chalcopyrite ZnSnP2 in I-42d, +0.8% biaxial strain in the (100) plane by PBEsol → unit cell dimension c 11.37 Å, crystallographic density D<sub>x</sub> 4.545 g/cm³, avg. NN distance r<sub>NN</sub> 2.408 Å, shortest Sn–neighbor distance in the first coordination shell 2.523 Å, longest Sn–neighbour distance in the first coordination sphere 2.524 Å, (100) out-of-plane strain -0.817 % [experiment: unstrained ZnSnP2 (I-42d): a = 5.65, c = 11.3 Å; unstrained ZnSnP2 (chalcopyrite, I-42d): density = 4.527 g/cm³ (X-ray)]
tellurium-I, (0001) plane strained biaxially by +1%, remaining dimensions unchanged by PBE → avg. NN distance r<sub>NN</sub> 2.885 Å, shortest Te–neighbor distance in the first coordination shell 2.885 Å, longest Te–neighbour distance in the first coordination sphere 2.885 Å
trigonal lanthanum lutetium oxide in P3m1, trigonal, under 16 GPa pressure by PBE → volume 13.2 Å³ per atom
Ca3SbN in Pm-3m, +2% uniaxial strain along [110] by PET-OMat-S (machine-learned potential) → lowest zone-center optical phonon frequency (negative if imaginary) 94.40 1/cm
Sb2SeTe2, sheet by PBE (remark: doubtful) → conduction band minimum below the vacuum level 4.25 eV
TaN in I41md, -0.5% biaxial strain in the (110) plane by r²SCAN → volume 10.7 Å³ per atom [experiment: unstrained TaN (P6/mmm): volume = 11.28 Å³/atom (diffraction)]
hcp Ag in P63/mmc by PET-OMAD-S (machine-learned potential) → lowest zone-center optical phonon frequency (negative if imaginary) 75.72 1/cm
trigonal Pb<sub>3</sub>C<sub>2</sub>Ge in P3m1, trigonal by rev-vdW-DF2 → volume 23.2 Å³ per atom
orthorhombic K<sub>3</sub>Ca<sub>2</sub>SbO<sub>6</sub> in Fddd, orthorhombic, -3.6% uniaxial deformation along [010] by PBEsol → a-axis lattice constant 7.295 Å, cell parameter along the b axis 9.469 Å, unit cell dimension c 20.20 Å, crystallographic density D<sub>x</sub> 3.953 g/cm³, avg. NN distance r<sub>NN</sub> 2.222 Å, shortest Ca–neighbor distance in the first coordination shell 2.301 Å
hexagonal ordered Si<sub>0.5</sub>Ge<sub>0.5</sub> in P6<sub>3</sub>mc, hexagonal, -3% (0001) biaxial strain by PBEsol → lowest zone-center optical phonon frequency (negative if imaginary) 50.00 1/cm
tetragonal Pb<sub>2</sub>TiMnO<sub>6</sub> in P4/mmm, tetragonal by PBE → density of states within about 0.2 eV of the Fermi energy 0.116 states/eV per atom, spin polarisation of the electronic states near the Fermi level 92.14 %, largest on-site spin moment 2.494 μB
hcp Ta in P63/mmc by PBE → crystallographic density D<sub>x</sub> 16.03 g/cm³, avg. NN distance r<sub>NN</sub> 2.904 Å, a-axis lattice constant 2.904 Å, unit cell dimension c 5.132 Å, average Ta-site bond length (12 nearest neighbors) 2.985 Å [experiment: Ta (Im-3m): density = 16.65 g/cm³ (initial density of shock-compression samples)]
cubic LiCaIn<sub>2</sub> in F-43m, cubic by PBEsol → density of states within about 0.2 eV of the Fermi energy 0.553 states/eV per atom, avg. Fermi velocity v<sub>F</sub> 5.768 10⁵ m/s
monoclinic Mg<sub>3</sub>Mn<sub>9</sub>O<sub>16</sub> in C2, monoclinic by r²SCAN → largest on-site spin moment 4.420 μB
rhombohedral Li<sub>8</sub>HfO<sub>6</sub> in R-3, rhombohedral, +3% (0001) biaxial strain by PBEsol → a-axis lattice constant 5.597 Å, unit cell dimension c 15.06 Å, crystallographic density D<sub>x</sub> 4.025 g/cm³, avg. NN distance r<sub>NN</sub> 1.963 Å, shortest Li–neighbor distance in the first coordination shell 1.922 Å, longest Li–neighbour distance in the first coordination sphere 2.641 Å
orthorhombic K<sub>2</sub>GeWF<sub>12</sub> in Cmmm, orthorhombic by PBE0@PBE → calculated band gap 5.05 eV
monoclinic ordered Sc<sub>0.5</sub>Al<sub>0.25</sub>Ga<sub>0.25</sub>N in Cm, monoclinic by PBE → volume 10.4 Å³ per atom
trigonal SnSSe in P-3m1, trigonal, (0001) plane strained biaxially by +1.5%, remaining dimensions unchanged by WC → calculated minimum vertical band gap 0.803 eV
TiO2-II in Pbcn, +1% uniaxial strain along [001] by PET-MAD-S 1.6 (machine-learned potential) → energy relative to the unstrained structure 0.878 meV per atom, longitudinal stress in uniaxial tension (+) or compression (−) 2.744 GPa
cubic lead metastannate in Pm-3m, cubic, using the PbTiO<sub>3</sub> cell parameters by HSE06 → calculated band gap 4.10 eV [experiment: unstrained PbSnO3 (Fd-3m): band gap = 2.8 eV (powder, UV-vis diffuse reflectance)]
hexagonal mercury in P6/mmm, hexagonal by LDA → volume 22.8 Å³ per atom [experiment: Hg (P21/c): volume = 45.13 Å³/atom (diffraction)]
tetragonal ordered HgS<sub>0.5</sub>Te<sub>0.5</sub> in P-4m2, tetragonal, -0.5% (001) biaxial strain by MACE-MPA-0 (machine-learned potential) → energy relative to the unstrained structure 0.184 meV per atom, direction-averaged in-plane stress σ<sub>ip</sub> (positive for tension) -0.184 GPa
hexagonal NbSiC<sub>2</sub> in P6<sub>3</sub>mc, hexagonal by PBEsol → density of states within about 0.2 eV of the Fermi energy 0.417 states/eV per atom
monoclinic HfPtS<sub>4</sub> in P2/m, monoclinic by PET-MAD-S 1.6+D3(BJ) (machine-learned potential) → volume 20.5 Å³ per atom
Al2O3 in P3121 by MACE-MPA-0 (machine-learned potential) → volume 12.6 Å³ per atom [experiment: Al2O3 (R-3c): volume = 8.50 Å³/atom (diffraction)]
tetragonal ordered ZnS<sub>0.5</sub>Se<sub>0.5</sub> in P-4m2, tetragonal, 67% unlike-species pairs, P-4m2 ordering by PBEsol → energy relative to the P-4m2 ordering with 33% unlike pairs 1.422 meV per atom
trigonal Fe<sub>8</sub>PtNi<sub>3</sub> in P-3m1, trigonal, +1.5% uniaxial deformation along [0001] by PBEsol → volume 11.7 Å³ per atom
tetragonal Pb<sub>2</sub>HfTaO<sub>6</sub> in P4/mmm, tetragonal by MACE-MPA-0 (machine-learned potential) (remark: without LO-TO splitting) → top zone-centre optical mode 612 1/cm
hexagonal ordered Ta<sub>0.8</sub>Nb<sub>0.2</sub>N in P-6m2, hexagonal by rSCAN → heat of formation -1.36 eV/atom
tetragonal lead titanate in P4mm, tetragonal, +3% uniaxial deformation along [110] by PBEsol → a-axis lattice constant 3.936 Å, crystallographic density D<sub>x</sub> 8.024 g/cm³, avg. NN distance r<sub>NN</sub> 2.016 Å, shortest Ti–neighbor distance in the first coordination shell 1.787 Å, longest Ti–neighbour distance in the first coordination sphere 1.987 Å [experiment: unstrained PbTiO3 (P4mm): a = 3.896 Å (perovskite cell, c/a 1.063); unstrained PbTiO3 (macedonite, tetragonal, P4mm): density = 7.82 g/cm³ (natural mineral)]
monoclinic Ga<sub>2</sub>Al<sub>2</sub>N<sub>3</sub>Sb in Pm, monoclinic, using the Ga<sub>2</sub>Al<sub>2</sub>N<sub>3</sub>As cell parameters by PBEsol → avg. NN distance r<sub>NN</sub> 1.995 Å, average Sb-site bond length (4 nearest neighbors) 2.460 Å
hexagonal LiVNCl in P-6m2, hexagonal by PBEsol → density of states within about 0.2 eV of the Fermi energy 0.499 states/eV per atom, spin polarisation of the electronic states near the Fermi level 28.37 %, largest on-site spin moment 0.662 μB